First-principles data

TiAg₄Te₃S (space group Cm)
functional: PBEsol
remark: doubtful
ε(0): 12

alpha-V₂Zn₂O₇ (space group C2/c)
functional: PBEsol
ε(0): 10
experiment: static permittivity 9.67 (polycrystal, microwave dielectric measurement)

PbCs₂F₆ (space group P-3m1), pressurized to 6 GPa
functional: PBEsol
ε(0): 6

MgRb₂CsBr₅ (space group Immm), (100)-plane biaxial strain: +1.5%
functional: r2SCAN
ε(0): 7